Simulation summary

BaCu₂H [P3m1] by DFT (r2SCAN) → cell volume per atom 19 Å3/atom
PdPb₃ [Cmce], no spin by DFT (r2SCAN) → cell volume per atom 26 Å3/atom
ThNI [Pmmn] by r2SCAN+rVV10 → cell volume per atom 30 Å3/atom
LaHfNbO6 [Imm2] by DFT (r2SCAN) → cell volume per atom 12 Å3/atom
CaMoO₃ [Pnma] by DFT (PBE) → cell volume per atom 12 Å3/atom [experimental value: volume 11.84 Å³/atom (diffraction)]
Tl2MnI4 [Cmmm] by r2SCAN+U+rVV10 → cell volume per atom 44 Å3/atom
MgBe₄O₅ [I4̄] by DFT (r2SCAN) → cell volume per atom 8 Å3/atom
KCuZr(CN₂)₃ [P6₃] by r2SCANh → cell volume per atom 14 Å3/atom
Pd6Bi3Sb [Pmm2] by DFT (r2SCAN) → cell volume per atom 20 Å3/atom
KNaWO₂F₄ [P4/nmm] by DFT (r2SCAN) → cell volume per atom 16 Å3/atom
PtTeCl [Pnma] by HSEsol → cell volume per atom 25 Å3/atom
PbPtBr₆ [P4₂/m] by r2SCAN+rVV10 → cell volume per atom 30 Å3/atom
Ni₃CoMn₄Te₄ [P4̄3m] by DFT (PBE) → cell volume per atom 18 Å3/atom
CsAu₃Te₂ [P3̄m1] by DFT (r2SCAN) → cell volume per atom 36 Å3/atom
Cu₂CdSiSe₄ [I4̄] by HSEsol → cell volume per atom 22 Å3/atom
La₃Pd₂Au₂Zn₄ [Immm] by DFT (r2SCAN) → cell volume per atom 21 Å3/atom
La₂ZnSiO₆ [R3̄] by PBE0 → cell volume per atom 11 Å3/atom
La₂LuScO₆ [P2₁/c] by hybrid DFT (HSE06) → cell volume per atom 14 Å3/atom
Na₂PdAs₂ [Cmcm] by r2SCAN+rVV10 → cell volume per atom 22 Å3/atom
CsCoCl₃ (cesium cobalt trichloride) [P6₃/mmc] by r2SCAN+rVV10 → cell volume per atom 26 Å3/atom [experimental value: volume 27.09 Å³/atom (diffraction)]
zircon-type tantalum borate by DFT (r2SCAN) → cell volume per atom 9 Å3/atom [experimental value: volume 8.82 Å³/atom (diffraction)]
CaFeTc2O6 [P42/nmc] by r2SCAN+U → cell volume per atom 11 Å3/atom
FeAsO4 [I41md] by DFT (r2SCAN) → cell volume per atom 10 Å3/atom [experimental value: FeAsO4 (P21/c): volume 12.36 Å³/atom (diffraction)]
K₂MgCrF₆ [I4/mmm] by r2SCAN+U → cell volume per atom 14 Å3/atom
La2Au2Sn [P4/mbm] by DFT (r2SCAN) → cell volume per atom 27 Å3/atom
MoAlSi [P3₂12], no spin by DFT (r2SCAN) → cell volume per atom 14 Å3/atom
Hf4C3Br2 [P-3m1] by r2SCAN+rVV10 → cell volume per atom 16 Å3/atom
PbEuCl₄ [P4/mmm] by DFT (r2SCAN) → cell volume per atom 28 Å3/atom
ZrNI (zirconium nitride iodide) [P4/nmm] by r2SCAN+rVV10 → cell volume per atom 22 Å3/atom
RbPbPS4 [P212121] by DFT (r2SCAN) → cell volume per atom 28 Å3/atom [experimental value: volume 26.44 Å³/atom (153 K, diffraction)]
YMgGa [P6̄2m] by DFT (PBE) → cell volume per atom 23 Å3/atom [experimental value: volume 22.47 Å³/atom (293 K, diffraction)]
HfCoP [Pnma] by DFT (PBE) → cell volume per atom 14 Å3/atom